compound & space group & case & functional & remark & result & measured \\
\hline
Sr7In3O2 & Cmmm & +1% uniaxial strain along [100] & PBEsol & - & cell volume per atom 27.9 Å³/atom & - \\
intermetallic MgY$_3$Al$_2$ & P4/mmm & - & r2SCAN & - & cell volume per atom 24.7 Å³/atom & - \\
Al$_7$GaN$_2$As$_6$ & Pm & - & r2SCAN & - & cell volume per atom 19.4 Å³/atom & - \\
Ga6AlN2As5 & Cm & -2.4% uniaxial strain along [010] & PET-OMAD-S (machine-learned potential) & - & cell volume per atom 18.6 Å³/atom & - \\
La$_2$NiPtO$_6$ (lanthanum nickel platinum oxide) & C2/m & ↑↑ spin arrangement & LDA+U & - & magnetic moment per atom 0.20 μB per atom & - \\
A-type Pm$_2$O$_3$ & - & - & vdW-DF-C09 & - & theoretical band gap 3.79 eV & - \\
InAl3P2As2 & Cmm2 & - & MS1 & - & theoretical minimum direct energy gap 1.740 eV & - \\
intermetallic Ag$_3$In$_2$ & P$\bar{3}$m1 & - & AM05 & - & N(E) within ~0.2 eV of E$_F$ 0.260 states/eV per atom & - \\
SSeTeZn$_3$ & Imm2 & - & MACE-MPA-0 (machine-learned potential) & - & wavenumber of the lowest-lying optical phonon at the Brillouin zone centre (negative if imaginary) 49.20 cm-1 & - \\
LiHfIrSn & F-43m & - & BLYP & doubtful & CBM effective mass 4.55 m₀ & - \\
famatinite-type In$_{0.75}$Ga$_{0.25}$As & - & - & r2SCAN0 & - & theoretical minimum direct energy gap 1.333 eV & In0.75Ga0.25As (alloy, F-43m): band gap 0.57 eV (13 K, photoluminescence) \\
PNO$_2$F$_6$ & C2/m & (001)-plane biaxial strain: +2% & MACE-MPA-0+D3(BJ) (machine-learned potential) & - & cell volume per atom 13.4 Å³/atom & - \\
CdAuF$_5$ (cadmium gold fluoride) & P$\bar{1}$ & (001)-plane biaxial strain: -2.25% & G0W0+BSE & - & ground-state direct-exciton binding energy 4.383 eV; photon energy of the first optically allowed exciton resonance 5.570 eV; refractive index at 589 nm including excitonic effects 1.537 & - \\
Hf3TiCu6 & Amm2 & - & PBEsol & - & cell volume per atom 14.8 Å³/atom & - \\
Ge3Si2C & Cm & +2% biaxial strain in the (001) plane & r2SCAN & - & cell volume per atom 18.1 Å³/atom & - \\
CuLiPb$_2$S$_2$F$_2$ & P$\bar{4}$m2 & (001)-plane biaxial strain: -3.6% & TASK & - & theoretical minimum direct energy gap 2.449 eV & - \\
Cd2Zn2STe3 & R3m & on the lattice of Hg2Zn2STe3 & HSE06 & - & theoretical minimum direct energy gap 0.938 eV & - \\
Ti$_2$C (titanium carbide) & P$\bar{3}$m1 & - & vdW-DF3-opt2 & - & N(E) within ~0.2 eV of E$_F$ 0.786 states/eV per atom; Fermi-surface average of v$_F$ 2.442 10⁵ m/s & - \\
In$_2$Te$_3$ (indium telluride) & Cmc2$_1$ & (001)-plane biaxial strain: -0.5% & PET-MAD-S 1.6+D3(BJ) (machine-learned potential) & - & strain energy per atom 0.276 meV per atom; average in-plane stress (σ$_{xx}$ + σ$_{yy}$)/2 (tensile > 0) -0.275 GPa & - \\
ordered Sn$_{0.1}$Ge$_{0.3}$Si$_{0.6}$ & I$\bar{4}$m2 & - & HSEsol & - & theoretical minimum direct energy gap 0.787 eV & - \\
Cs$_2$Hg$_2$S$_3$ (cesium mercury sulfide) & C2/m & - & r2SCAN+D3(BJ) & - & theoretical minimum direct energy gap 0.924 eV & - \\
MgNdPO & R$\bar{3}$m & (11$\bar{2}$0)-plane biaxial strain: -0.8% & PBEsol & - & magnetic moment per atom 0.75 μB per atom & - \\
GaIn$_5$N$_3$As$_3$ & P3m1 & - & LDA & doubtful: it includes the strain energy of another functional's geometry & E$_{form}$ 0.16 eV/atom & - \\
intermetallic AgNi$_3$Cu$_2$ & P$\bar{3}$m1 & - & PBEsol & - & C$_{13}$ 118.0 GPa; C$_{33}$ 323.4 GPa; C$_{44}$ 57.87 GPa; largest on-site spin moment 0.232 μB; Poisson's ratio (Voigt–Reuss–Hill average) 0.334; isotropic aggregate V$_P$ 5.335 km s⁻¹ & - \\
Lu$_3$FeO$_6$ (lutetium iron oxide) & Cmc2$_1$ & - & PBEsol+DMFT & - & maximum PM-phase persistent d-shell moment 4.638 μB; largest instantaneous d-shell moment m$_{inst}$ 4.673 μB & - \\
AlTe (aluminum telluride) & Fm$\bar{3}$m & - & HSE06 & - & N(E) within ~0.2 eV of E$_F$ 0.392 states/eV per atom; Fermi-surface average of v$_F$ 11.08 10⁵ m/s & - \\
zircon VGdO$_4$ & - & (100)-plane biaxial strain: +1.5% & DD-RSH-CAM & - & theoretical band gap 5.77 eV & - \\
intermetallic Cr$_5$Co & Cmmm & - & WC & doubtful & magnetic moment per atom 0.45 μB per atom & - \\
intermetallic Zr$_5$PtFe$_4$ & P4/mmm & ferromagnetic & PBEsol & - & magnetic moment per atom 0.14 μB per atom & - \\
Y2Ir2Co & Immm & - & PBEsol & - & magnetic moment per atom 0.22 μB per atom & - \\
Zn$_3$Se$_2$Te & I$\bar{4}$m2 & - & Stillinger-Weber (force field) & without LO-TO splitting & top zone-centre optical mode 324 cm-1 & - \\
Y$_2$BiS$_2$ (yttrium bismuth sulfide) & I4/mmm & - & HSE06 & without LO-TO splitting & top zone-centre optical mode 347 cm-1 & - \\